DFT results

* In2Au9La (#166): DFT (r2SCAN) nearest-neighbour Au–Au distance 2.74 Å, nearest-neighbour bond length d(Au–In) 3.21 Å, nearest-neighbour bond length d(La–Au) 3.26 Å
* In8PtMg2 (#123): DFT (r2SCAN) interband imaginary permittivity ε″ at 0.5 eV 187, interband imaginary permittivity ε″ at 0.75 eV 99, interband imaginary permittivity ε″ at 1 eV 63, interband imaginary permittivity ε″ at 1.25 eV 49, interband imaginary permittivity ε″ at 1.5 eV 44, interband imaginary permittivity ε″ at 2 eV 22
* Zn9Ir3Sr2 (#15): DFT (r2SCAN) D(E_F) 0.43 per eV per atom
* C30H32N2O8 (#2): r²SCAN+rVV10 E_form -0.24 eV atom⁻¹
* PdNiY3 (#12): DFT (r2SCAN) reflectance at a wavelength of 450 nm 51 %, reflectance at a wavelength of 550 nm 56 %, reflectance at a wavelength of 633 nm 55 %, reflectance at a wavelength of 650 nm 56 %
* L10 NiCu (P4/mmm): DFT (r2SCAN) mean combined spin moment of each Ni atom and the polarization it induces 0.37 Bohr magnetons
* Cd7P10 (#43): DFT (r2SCAN) atomic volume 21.9 Å³ per atom; vs observed: volume = 21.49 Å³/atom (diffraction)
* Na3Nd2TbS6 (C2/m): DFT (r2SCAN) atomic volume 23.9 Å³ per atom
* Au5Pd5Sc2 (#12): DFT (r2SCAN) C11 196 GPa, C12 141 GPa, C13 123 GPa, C22 200 GPa, C23 135 GPa, C33 200 GPa
* BiTeO4F (#12): DFT (r2SCAN) ρ 5.72 g/cm³
* InRhBaGe (#129): DFT (r2SCAN) ε_1 at 633 nm -5.6, imaginary dielectric function ε_2(633 nm) 10
* TlSr4Sb3O (#140): r²SCAN+rVV10 reflectance at a wavelength of 450 nm 36 %, reflectance at a wavelength of 550 nm 35 %, reflectance at a wavelength of 633 nm 42 %, reflectance at a wavelength of 650 nm 43 %
* Al7Au3Y (#167): DFT (r2SCAN) small-sphere absorption in water over the 400–700 nm range 9.8 μm²/μm³, small-sphere absorption in water over the 700–1350 nm range 3.4 μm²/μm³
* Nb9HfBa4O18 (#123): DFT (r2SCAN) wavelength of the dip in R(λ) 480 nm, dip reflectivity R_dip 22 %
* Zn6AuPd (#123): DFT (r2SCAN) incompressibility 125 GPa
* CrGaCu2O4 (#164): hybrid DFT (HSE06) size of the largest magnetic moment inside any chromium atomic sphere 2.46 Bohr magnetons